## trigonal La3BiSe2 [P-3m1], +1.5% (0001) biaxial strain
LAK results
near-Fermi-level density of states (DOS, window half-width ≈ 0.2 eV): 0.487 states/eV per atom

## monoclinic C4HClN2S2 [P21/c], pressure: 1.5 GPa
HSE06+D3(BJ) results
average volume per atom: 14.6 Å³/atom
measured: C4HClN2S2 (P21/c) at ambient pressure: volume 16.40 Å³/atom (100 K, diffraction)

## tetragonal ordered Ta0.1Nb0.9 [P4/mmm], +1% (001) biaxial strain
GFN1-xTB (tight binding) results
average volume per atom: 19.0 Å³/atom

## tetragonal CsCuBr3 [I4/mmm], uniaxial strain ε = +1.6% along [001]
r²SCAN results
average volume per atom: 31.2 Å³/atom
measured: unstrained CsCuBr3 (C2221): volume 30.98 Å³/atom (diffraction)

## tetragonal Fe2Ru9Pd [P4/mmm]
rMS-RPBEl results
near-Fermi-level density of states (DOS, window half-width ≈ 0.4 eV): 1.062 states/eV per atom
degree of spin polarisation around E_F: -3.29 %
largest on-site spin moment: 2.272 μB

## Mn4NbGa3 [I4/mmm]
PBEsol results
formation energy from the elements: -0.17 eV/atom

## orthorhombic YAuOS [Cmme], +1% (001) biaxial strain
PET-OMat-S+D3(BJ) (machine-learned potential) results
elastic strain energy: 1.840 meV atom⁻¹
average of the two in-plane principal stresses (tension taken as positive): 1.708 GPa

## Ag5Ge [R32]
MACE-MPA-0 (machine-learned potential) results
remark: without LO-TO splitting
maximum zone-center phonon frequency (no LO-TO splitting): 145 cm^-1

## monoclinic ordered Ga0.25In0.25Al0.5N [C2/m], uniaxial strain ε = -0.75% along [001]
mBEEF results
theoretical band gap: 2.68 eV

## HfW2N3 [P21/m]
r²SCAN results
formation energy from the elements: -0.64 eV/atom

## orthorhombic MnAg5 [Cmmm]
PBEsol results
average volume per atom: 16.3 Å³/atom

## Ta4CrMn3 [P4/mmm]
PBEsol results
density: 13.96 g/cc
average distance from each atom to its closest neighbor: 2.625 Å
lattice parameter a: 3.033 Å
c lattice constant: 12.16 Å
average distance from the Ta site to its 8 nearest neighbors: 2.629 Å

## Pt4CoAl5 [P4/mmm], +1.5% shear strain between [001] and [100]
HSE06 results
near-Fermi-level density of states (DOS, window half-width ≈ 0.2 eV): 0.258 states/eV per atom
degree of spin polarisation around E_F: 2.20 %
largest on-site spin moment: 1.447 μB

## hexagonal Ne [P63/mmc]
r2SCAN+D3(BJ) results
m_e*: 0.76 m0
measured: Ne (solid, Fm-3m): electron mass 0.5 m_e (from Wannier series of methyl iodide impurity, impurity absorption spectra)

## orthorhombic ordered Ge0.5Si0.5O2 [C2221], +1% (010) biaxial strain
PBEsol results
remark: without LO-TO splitting
maximum zone-center phonon frequency (no LO-TO splitting): 1098 cm^-1

## tetragonal ZrIr2Au [P4/mmm]
vdW-DF-cx results
formation energy from the elements: -0.58 eV/atom